Computed values

formula  space group  system  observed  theory  volume [A^3/atom]
A15 V3Pb  Pm-3n  -0.8% uniaxial strain along [111]  unstrained V3Pb (Pm-3n): volume 15.04 Å³/atom (diffraction)  SevenNet-0 (machine-learned potential)  15.9
Pt3TeSe5  Cm  -0.8% biaxial strain in the (010) plane  -  PBE+D3(BJ)  20.3
Ti2NiAl5  P2  at 4 GPa  -  GGA-PBEsol  14.5
GaVO4  Cmmm  -  -  SevenNet-l3i5 (machine-learned potential)  10.3
Cs4ZrSnI12  R-3m  +2.25% biaxial strain in the (11-20) plane  -  GGA-PBE  49.9
Pt3Li3ZnSn  Pmm2  -  -  PET-OMat-S (machine-learned potential)  15.3
AgIn  R-3m  +1% biaxial strain in the (0001) plane  -  PET-MAD-S 1.6 (machine-learned potential)  20.8
ordered In0.5Al0.5Sb  P3m1  -1% uniaxial strain along [11-20]  -  GGA-PBEsol  31.7